Simulation summary

Formula	Symmetry	Method	Mean atomic volume [Å³/atom]	lab value
PtMnTe₄	P2/m	PET-OMat-S (machine-learned potential)	26.1	-
HgBe₃TeS₃	R3m	DFT-HSE06	18.9	-
Pd₆Y₂Si	R-3m	PET-MAD-S 1.6 (machine-learned potential)	17.5	-
CuNb₂Ti	P4mm	PET-MAD-S 1.6 (machine-learned potential)	16.1	-
AlHgAu₂Sc₄	C2/m	DFT-r2SCAN	20.0	-
InAu₂Mg₄	R-3m	r²SCAN-L	20.4	-
AuCu₂RuLa₄	Pmm2	DFT-r2SCAN	25.5	-
Ga₂SiSe	I-42d	r²SCAN+D3(BJ)	23.0	-
In₈Cd	I4/mmm	DFT-r2SCAN	25.8	-
InMgBa₄	P4/mmm	DFT-PBEsol	45.1	-
V₂TiBaO₈	C2/m	DFT-PBEsol	15.2	-
PdLaMg	P-62m	PET-MAD-S 1.6 (machine-learned potential)	24.0	-
ZnAgCuBr₄	P222	DFT-r2SCAN	28.2	-
MoHf₃C₃N	Amm2	DFT-PBEsol	11.4	-
VCdO₃	P-1	LDA+U	13.0	VCdO3 (Pnma): volume = 13.39 Å³/atom (diffraction)
InZnLaMg	F-43m	PET-MAD-S 1.6 (machine-learned potential)	24.1	-